| crystal | symmetry | case | method | remark | result | observed |
|---|---|---|---|---|---|---|
| Nb2AsC MAX phase | - | - | PET-OMat-S (machine-learned potential) | - | V/N 14.6 A^3/atom | - |
| TiRuGe | P4/nmm | - | DFT-PBEsol | - | V/N 15.7 A^3/atom | - |
| AgCuAl2 | P3m1 | - | EAM (force field) | doubtful: it relaxed to a cell whose proportions differ from the given one's by over 8% | bulk modulus B0 101 GPa | - |
| Cs4ICl3 | Im-3m | - | DFT-PBEsol | - | polycrystalline shear wave velocity 1.498 km s⁻¹; Debye temperature derived from elastic moduli 148.2 K; direction-averaged hole mass mh (harmonic mean) 0.825 m_e | - |
| NiAs-type MgSe | - | - | PW91 | doubtful: it includes the strain energy of another functional's geometry | ΔE relative to the B1 phase 8.73 meV/atom | - |
| zinc-blende CdTe | F-43m | +1.5% biaxial strain parallel to (001) | DFT (LDA) | - | direction-averaged hole mass mh (harmonic mean) 0.112 m_e; strain energy per atom 1.493 meV/atom; average of the two in-plane principal stresses (tension taken as positive) 0.623 GPa | unstrained CdTe (zincblende, F-43m): hole mass = 0.66 m_e |
| TlGaSe2 | I4/mcm | - | DFT-PBEsol | - | lowest zone-center optical phonon frequency (negative if imaginary) 18.93 cm^-1 | - |
| NaCl-type ScAs | - | at p = 10 GPa | DFT-r2SCAN | - | V/N 18.8 A^3/atom | ScAs (Fm-3m) at ambient pressure: volume = 20.39 Å³/atom (diffraction) |
| OsO2 | P42/mnm | - | DFT-PBE | - | V/N 10.9 A^3/atom | volume = 10.75 Å³/atom (diffraction) |
| ordered Cd0.5Zn0.5Se | P-4m2 | - | DFT-PBEsol | without LO-TO splitting | ω_max(Γ) 203 cm^-1 | - |
| LaPb3 | Pm-3m | - | DFT-PBEsol | - | density of states within about 0.4 eV of the Fermi energy 0.608 states/eV per atom; modulus of rigidity (Hill average) 23.99 GPa; E_VRH 62.86 GPa; elastic stiffness constant C11 76.24 GPa; elastic stiffness constant C12 44.66 GPa; elastic stiffness constant C44 31.75 GPa | - |
| Ta2Mo3 | R-3m | - | DFT-PBEsol | - | bulk modulus B0 253 GPa | - |